Computed values

HSEsol predicts that cubic La2O3 [Ia-3] has a formation energy of -3.59 eV per atom. Measurements on La2O3 (P-3m1) find a formation enthalpy of -1794.1 kJ/mol (298 K).
revPBE+D3 predicts that cotunnite (PbCl2) [Pnma] has a lattice constant a of 7.580 Å, a lattice constant b of 4.559 Å and a lattice constant c of 9.083 Å. Experimentally, it has a = 7.608, b = 4.525, c = 9.03 Å (on the paper's own axes).
r2SCAN+U gives FeGe(OH)6 [P1] a volume of 7.6 Å³ per atom.
HSEsol predicts that Sr2Co2O5 (strontium cobalt oxide) [Ima2, orthorhombic] has an elastic constant C33 of 213 GPa, an elastic constant C44 of 57.4 GPa and an elastic constant C66 of 66.0 GPa.
rev-vdW-DF2 gives CoP (cobalt monophosphide) [Pnma, orthorhombic] an elastic constant C33 of 326 GPa, an elastic constant C44 of 116 GPa and an elastic constant C66 of 119 GPa.
BEEF-vdW predicts that 1T-titanium(IV) selenide [P-3m1, trigonal] (remark: without LO-TO splitting) has a highest zone-center phonon of 281 cm⁻¹.
vdW-DF3-opt2 predicts that A15 niobium stannide [Pm-3n, cubic] has a bulk modulus of 172 GPa. As measured, it has a bulk modulus of 165 GPa (A15, 35 K, adiabatic).
revTPSS gives RbH2PO4 (rubidium dihydrogen orthophosphate) [I-42d, tetragonal] a formation energy of -1.76 eV per atom. As measured, it has a formation enthalpy of -1562.9 kJ/mol (298 K).
DFT-PBE gives Cs4Ge(P2Se6)2 [Pca21] (remark: it relaxed far from the starting structure) a formation energy of -0.59 eV per atom.
r2SCAN+rVV10 predicts that ferrosilite (iron(II) metasilicate) [Pbca, orthorhombic] has a volume of 10.8 Å³ per atom. Measurements on it find a volume of 10.94 Å³/atom (diffraction).
revTPSS predicts that hexagonal rhenium diboride has a bulk modulus of 361 GPa. In experiments on ReB2 (P63/mmc), the bulk modulus is 360 GPa (hexagonal ReB2, synchrotron powder XRD in diamond anvil cell).
rev-vdW-DF2 predicts that demicheleite-(Br) (bismuth thiobromide) has a lattice constant a of 8.224 Å, a lattice constant b of 4.070 Å and a lattice constant c of 9.838 Å. As measured, BiSBr (Pnma) has a = 8.02, b = 4.01, c = 9.7 Å (diffraction, on the paper's own axes).
r2SCANh gives PrAlO3 (praseodymium orthoaluminate) [R-3c, rhombohedral] a bulk modulus of 210 GPa.
PBE0 gives BaZnP2O7 (barium zinc diphosphate) [P-1, triclinic] (remark: of the electrons alone, at long wavelengths) a refractive index of 1.65 and a birefringence of 0.0509.
DFT-HSE06 predicts that CdI2-type iron diiodide has a spin moment of Fe of 3.65 μB. In experiments on it, the ordered moment is 3.7 μB (CdI2 type, for Fe).
BLYP predicts that BaB6 [Pm-3m] has a volume of 11.4 Å³ per atom. Measurements on it find a volume of 11.11 Å³/atom (diffraction).
r2SCAN0 gives ferroelectric tin hexathiohypodiphosphate (on the r2SCAN structure) (remark: it relaxed far from the starting structure) a computed least direct gap of 3.76 eV.
r2SCAN-L gives β-NaFeO2-type zinc germanium dinitride a volume of 11.5 Å³ per atom. As measured, it has a volume of 11.40 Å³/atom (diffraction).
DFT-PBE gives CsSnI3 (caesium tin iodide) [Pnma, orthorhombic] (remark: it relaxed far from the starting structure) a lattice constant a of 8.949 Å, a lattice constant b of 12.508 Å and a lattice constant c of 8.679 Å. In the lab, CsSnI3 (Pnma) shows a = 10.35, b = 4.763, c = 17.684 Å (300 K, X-ray diffraction, on the paper's own axes).
vdW-DF3-opt2 predicts that alunite (KAl3(SO4)2(OH)6) has a bulk modulus of 68 GPa.
optB88-vdW predicts that type-II clathrate Na3Si17 has a volume of 20.3 Å³ per atom.
r2SCANh predicts that DyAs (dysprosium monoarsenide) [Fm-3m, cubic] has a volume of 24.4 Å³ per atom. Experiment gives it a volume of 24.14 Å³/atom (diffraction).
DFT-PBE gives pyrochlore La2Hf2O7 [Fd-3m] (remark: the highest polar mode's) a TO phonon at Γ of 474 cm⁻¹.
HSEsol predicts that γ-indium(II) selenide [R3m, rhombohedral] has a computed band gap of 1.19 eV. Measurements on InSe (R3m) find a band gap of 1.26 eV (γ, single crystal, 300 K, direct).